Computed values

Task: estimate the MEAM (force field) result for MnFe₂Ni₃ [P4/mmm] (-0.8% (001) biaxial strain).
Answer: energy relative to the unstrained cell 1.474 meV/atom and mean in-plane stress, positive in tension -2.594 GPa

Task: estimate the HSE06@PBE result for InGaY2N4 [I-4] (at 10 GPa).
Answer: calculated smallest direct gap 3.269 eV

Q: What does LAK give for HfTa₂C₃ [C2/m]?
A: The density of states within about 0.4 eV of the Fermi level is 0.242 states/eV per atom.

Task: estimate the DFT (LDA) result for ZnPb₃O₄ [P4mm] (using the ZnSn₃O₄ cell parameters).
Answer: calculated band gap 1.17 eV

Q: What does WC give for Li2CuGe [F-43m] (on the lattice of Li2AuGe)?
A: The calculated band gap is 0.00 eV.

Task: estimate the DFT-PBEsol result for TaWC₂ [P4/mmm] (remark: without LO-TO splitting).
Answer: top optical phonon 624 cm-1

Q: What does DFT-PBEsol give for HfZr₂TiO₈ [Cm] (uniaxially strained by -1.2% along [100])?
A: The energy relative to the unstrained cell is 0.644 meV/atom and the uniaxial stress, positive in tension is -1.176 GPa.

Q: What does DFT-PBEsol give for a 2D slab of BiInSe₃ (in-plane uniaxial ε = +3.6%, ⊥ shortest lattice translation)?
A: The electron affinity is 4.95 eV.

Task: estimate the DFT-PBEsol result for MnFeNiO₄ [Imma].
Answer: volume 9.9 Å³/atom

Task: estimate the vdW-DF2 result for BaAlGa [P-6m2].
Answer: energy of formation -0.53 eV/atom

Q: What does PBEsol+D3 give for Cs₂CdPbH₆ [Fm3̄m]?
A: The energy of formation is -0.04 eV/atom.

Q: What does SCAN give for Li3AsO4 [Pmn21]?
A: The hole mass (harmonic mean over directions) is 2.896 m_e.

Q: What does PW91 give for orthorhombic SrH₂?
A: The calculated band gap is 3.14 eV.

Task: estimate the DFT-PBE result for NaCl-type YbSe (remark: doubtful).
Answer: volume 25.7 Å³/atom
Experimentally, YbSe (Fm-3m) has a volume of 26.09 Å³/atom (diffraction).

Task: estimate the PBEsol+U result for PbAl₂SnO₆ [P4/mmm] (using the PbRu₂SnO₆ cell parameters).
Answer: density of states within about 0.2 eV of the Fermi level 0.506 states/eV per atom

Task: estimate the DFT-PBE result for MnFePd₆ [Fm3̄m].
Answer: net moment 1.14 μB/atom